{"compound": "cubic TiNiZnIn", "space_group": "F-43m", "system": "(110) surface, slab thickness = 6.6 Å", "method": "r²SCAN", "calculated VBM–CBM gap [eV]": 0.0}
{"compound": "cubic MoPd12", "space_group": "Im-3", "system": "(001) surface, slab thickness = 7.3 Å", "method": "WC", "remark": "doubtful: it includes the strain energy of another functional's geometry", "γ_surf [J/m2]": 2.0}
{"compound": "monoclinic ZrSSe", "space_group": "Pm", "method": "r²SCAN+D3(BJ)-ATM", "calculated width of the largest electronic gap close to E_F [eV]": 0.710, "calculated HOMO-LUMO gap [eV]": 0.710, "experiment": "ZrSSe (alloy, P-3m1): band gap 1.32 eV (optical absorption)"}
{"compound": "YGa3Al2", "space_group": "P-3m1", "system": "(11-20) surface, 4.5 Å film", "method": "HSE", "remark": "doubtful", "near-Fermi-level density of states (DOS, window half-width ≈ 0.2 eV) [states/eV per atom]": 0.516}
{"compound": "VPt4", "space_group": "I4/m", "system": "(110) surface, 13.0 Å film", "method": "r²SCAN", "near-Fermi-level density of states (DOS, window half-width ≈ 0.2 eV) [states/eV per atom]": 1.174}
{"compound": "Zr6PdSe2", "system": "slab cut parallel to the (10-10) plane, approximately 13 Å thick, indexed in the ordered unit cell, with Hf on the outermost Zr sites", "method": "HSE", "workfunction [eV]": 3.8}
{"compound": "orthorhombic Ta3Nb2Fe", "space_group": "Cmmm", "system": "(100) surface, slab thickness = 9.0 Å", "method": "r²SCAN", "near-Fermi-level density of states (DOS, window half-width ≈ 0.2 eV) [states/eV per atom]": 0.997, "spin polarisation in the vicinity of the Fermi level [%]": 9.01, "maximum atom-resolved spin moment [Bohr magnetons]": 2.479}
{"compound": "orthorhombic Cs2AgVS4", "space_group": "Fddd", "system": "(010) surface, slab thickness = 7.0 Å", "method": "PET-OMAD-S+D3(BJ) (machine-learned potential)", "γ_surf [J/m2]": 0.4}
{"compound": "triclinic Mo2NiAl9", "space_group": "P1", "system": "neutral N_i, 36-atom simulation cell", "method": "HSE", "near-Fermi-level density of states (DOS, window half-width ≈ 0.4 eV) [states/eV per atom]": 0.251}
{"compound": "rhombohedral TaRe3S4Te4", "space_group": "R3m", "system": "vanadium at the tantalum position, on 1 of 4 sublattice sites", "method": "r²SCAN", "ΔE_sub [eV]": 0.0}
{"compound": "Ta10W", "space_group": "C2/m", "system": "(001) surface, 12.3 Å film", "method": "HSE", "remark": "doubtful: it includes the strain energy of another functional's geometry", "γ_surf [J/m2]": 3.0}
{"compound": "tetragonal Sc3AuGa2", "space_group": "P4/mmm", "system": "(110) surface, slab thickness = 4.8 Å", "method": "GGA-PBEsol", "workfunction [eV]": 3.9}
{"compound": "triclinic Ga4Al4P7As", "space_group": "P1", "system": "neutral Al_Ga (site 2 of 4), supercell size: 32 atoms, reference: pure elements", "method": "N12", "remark": "doubtful: it includes the strain energy of another functional's geometry", "E_f [eV]": -0.1}
{"compound": "tetragonal La2Rh2Au", "space_group": "P4/mbm", "method": "GGA-PBEsol", "lowest zone-centre optic mode frequency (negative when imaginary) [cm-1]": -57.07}
{"compound": "cubic Zr4Co7Ge6", "space_group": "Im-3m", "system": "neutral V_Co (4-fold site), supercell size: 34 atoms, reference: pure elements", "method": "DFT-LDA", "remark": "doubtful: it includes the strain energy of another functional's geometry", "E_f [eV]": 1.9}
{"compound": "tetragonal Fe4Co3PtNi2", "space_group": "P4mm", "system": "(110) surface, slab thickness = 4.0 Å", "method": "HSE", "remark": "doubtful", "magnetic moment per atom [μB per atom]": 2.1}
{"compound": "L12 TiIr3", "space_group": "Pm-3m", "system": "(311) surface, slab thickness = 5.8 Å", "method": "HSE", "calculated VBM–CBM gap [eV]": 0.0}
{"compound": "triclinic MnBi2S4", "space_group": "P-1", "system": "Al_Mn (site 2 of 2), on 1 of 4 sublattice sites", "method": "MACE-MPA-0 (machine-learned potential)", "remark": "not the ground state", "ΔE_sub [eV]": -0.9}
{"compound": "tetragonal NbRhCo2", "space_group": "P4/mmm", "system": "Fe_Rh, on 1 of 8 sublattice sites", "method": "r²SCAN", "unit-cell parameter a [Å]": 3.716, "lattice parameter c [Å]": 3.730, "average of the 12 shortest interatomic distances from the doping site [Å]": 2.610, "relative change in volume per atom [%]": 1.612}
{"compound": "cubic KTaO3", "space_group": "Pm-3m", "system": "Cl_O, on 1 of 24 sublattice sites", "method": "r²SCAN+rVV10", "remark": "doubtful", "ΔE_sub [eV]": 4.3}
{"compound": "orthorhombic Hf2NiC", "space_group": "Cmcm", "system": "(001) surface, slab thickness = 6.7 Å", "method": "HSE", "calculated VBM–CBM gap [eV]": 0.0}
{"compound": "monoclinic In2PAs", "space_group": "Cm", "system": "(010) surface, slab thickness = 8.5 Å", "method": "HSE12", "VBM depth below vacuum [eV]": 5.6}
{"compound": "YGe2NbO6", "space_group": "Amm2", "system": "(010) surface, 9.3 Å film", "method": "r²SCAN+D3(BJ)-ATM", "electron affinity (EA) [eV]": 3.2}
{"compound": "trigonal TaSnS3Se", "space_group": "P3m1", "system": "neutral V_Se, supercell size: 24 atoms, reference: pure elements", "method": "MACE-MPA-0 (machine-learned potential)", "remark": "doubtful: it includes the strain energy of another functional's geometry", "E_f [eV]": 2.0}
{"compound": "tetragonal Sc2AuAg3", "space_group": "P4mm", "system": "Cd_Ag (next to 5 Ag and 5 Sc), on 1 of 12 sublattice sites", "method": "r²SCAN", "unit-cell parameter a [Å]": 3.544, "lattice parameter c [Å]": 8.896, "average of the 10 shortest interatomic distances from the doping site [Å]": 2.952, "relative change in volume per atom [%]": 0.768}
{"compound": "tetragonal NbMoPt14", "space_group": "P4/mmm", "system": "neutral N_i, supercell size: 32 atoms, reference: pure elements", "method": "HSE", "remark": "doubtful: it includes the strain energy of another functional's geometry", "E_f [eV]": 2.3}
{"compound": "trigonal GaTeSiAs", "space_group": "P3m1", "method": "r²SCAN+D3(BJ)", "calculated VBM–CBM gap [eV]": 0.5}
{"compound": "α-BaZrP2O8", "space_group": "C2/m", "system": "neutral O vacancy (site 1 of 3), 36-atom cell", "method": "HSE", "calculated width of the largest electronic gap close to E_F [eV]": 4.604, "calculated HOMO-LUMO gap [eV]": 4.604}
{"compound": "orthorhombic BaSr3Rh2H10", "space_group": "Pmm2", "method": "HSE", "mean Ba–neighbor distance (10 nearest neighbors) [Å]": 2.796}
{"compound": "tetragonal VCo3Ni4", "space_group": "I4/mmm", "system": "(100) surface, slab thickness = 3.4 Å", "method": "PBEsol+SOC", "remark": "doubtful", "workfunction [eV]": 4.8}
{"compound": "CoGeO3", "space_group": "C2/c", "system": "neutral O vacancy (site 2 of 3), 40-atom cell", "method": "HSE", "maximum host-atom displacement [Å]": 0.261}
{"compound": "tetragonal AlB2N2P", "space_group": "I-4m2", "system": "(100) surface, slab thickness = 5.9 Å", "method": "DFT-LDA", "remark": "doubtful: the cells may differ in a second way, such as a distortion that only some of them made, so their differences needn't come from the stated change", "calculated direct gap E_g,dir [eV]": 1.202}